We ran r²SCAN on SnBe2SiP4 (I-4) and found that its atomic volume is 18.2 Å³ per atom.
We ran PET-OMAD-S (machine-learned potential) on In6Sc4MgCa (C2/m) and found that its atomic volume is 22.6 Å³ per atom.
We ran r²SCAN on AgTiZr (I4mm) and found that its atomic volume is 19.1 Å³ per atom.
We ran r2SCAN+D4 on zinc-blende indium mononitride and found that its atomic volume is 15.5 Å³ per atom. Measurements on InN (P63mc) find a volume of 15.39 Å³/atom (diffraction).
We ran BEEF-vdW on VNO5 (P4/nmm) and found that its atomic volume is 11.5 Å³ per atom.
We ran r2SCAN+rVV10 on Hf2Sn3S4Se6 (P3m1) and found that its atomic volume is 24.6 Å³ per atom.
We ran SOGGA11 on CaAuZn3 (I4mm) and found that its atomic volume is 20.9 Å³ per atom.
When In2TeSe (P-6m2) is calculated with optPBE-vdW, the atomic volume is 34.6 Å³ per atom.
When CdPb3S4 (C2/m) is calculated with HSE06, the atomic volume is 25.0 Å³ per atom.
When NiTa2 (Fmmm) is calculated with r²SCAN, the atomic volume is 15.4 Å³ per atom. When NiTa2 (I4/mcm) is measured, the volume is 15.55 Å³/atom (diffraction).
When AgYSr2Se4 (P2/m) (under 2 GPa pressure) is calculated with PBEsol, the atomic volume is 25.4 Å³ per atom.
When Pt3SO5 (R3) is calculated with HSE06+D3(BJ), the atomic volume is 12.5 Å³ per atom.
When PbMgF6 (R-3) is calculated with MACE-MPA-0 (machine-learned potential), the atomic volume is 12.4 Å³ per atom.
When calcite-type gallium orthoborate (R-3c) (uniaxial strain ∥ [0001]: -0.8%) is calculated with PBEsol, the atomic volume is 8.6 Å³ per atom. When unstrained GaBO3 (R-3c) is measured, the volume is 8.53 Å³/atom (100 K, diffraction).
When InCoIrSc (F-43m) is calculated with HSE06, the atomic volume is 15.7 Å³ per atom.
When ZnV2Zr3 (P4/mmm) is calculated with PET-OMAD-S (machine-learned potential) (remark: not the ground state), the atomic volume is 17.7 Å³ per atom.
When ZnAgIn2 (Pm) is calculated with r²SCAN, the atomic volume is 20.9 Å³ per atom.
When InPdRuCd (F-43m) is calculated with WC, the atomic volume is 16.6 Å³ per atom.
We ran r2SCAN+D3(BJ)+SOC on KHO (Cmc21) and found that its atomic volume is 13.2 Å³ per atom. Experimentally, KHO (P21/c) has a volume of 14.04 Å³/atom (diffraction).
When GaPdLa2 (Amm2) is calculated with r²SCAN, the atomic volume is 26.8 Å³ per atom.
When Ni4Mg2AsP3 (Amm2) is calculated with r2SCAN+rVV10+SOC, the atomic volume is 13.6 Å³ per atom.
We ran HISS+SOC on Ca2NH (P-3m1) and found that its atomic volume is 16.3 Å³ per atom. Experimentally, Ca2NH (Fd-3m) has a volume of 16.28 Å³/atom (293 K, diffraction).
When Al2IrMo5 (P-4m2) is calculated with PBEsol, the atomic volume is 14.8 Å³ per atom.
We ran r2SCAN+D3(BJ) on SnHf2S3Se3 (P3m1) and found that its atomic volume is 23.9 Å³ per atom.
When V6RhNi (Pm-3) is calculated with HSE06, the atomic volume is 12.7 Å³ per atom.
We ran r²SCAN on HfBaAs2O8 (C2/m) and found that its atomic volume is 15.9 Å³ per atom.
When lead titanium oxide (P21/m) is calculated with PBEsol, the atomic volume is 15.2 Å³ per atom. As measured, PbTiO3 (P4mm) has a volume of 12.63 Å³/atom (diffraction).
We ran rSCAN on PbIrNb (F-43m) and found that its atomic volume is 20.7 Å³ per atom.
We ran mBEEF on AgTlSe2 (R-3m) (+2.4% biaxial strain in the (11-20) plane) and found that its atomic volume is 24.0 Å³ per atom. Experiment gives unstrained AgTlSe2 (P-31m) a volume of 28.01 Å³/atom (diffraction).
When Li2PbGeS3Se (Cm) is calculated with r²SCAN, the atomic volume is 21.8 Å³ per atom.
We ran r²SCAN on Hg2PdCu3 (P-3m1) and found that its atomic volume is 15.0 Å³ per atom.
We ran LDA on IrPTe (P213) and found that its atomic volume is 17.8 Å³ per atom.